{"compound": "Ti4CN3", "space_group": "Pmmm, orthorhombic", "system": "under an applied pressure of 9 GPa", "method": "DFT-PBEsol", "calculated band gap [eV]": 0.00}
{"compound": "α-Sn", "space_group": "Fd-3m", "method": "MS2", "V/N [Å^3/atom]": 34.6, "observed": "volume = 34.19 Å³/atom (diffraction)"}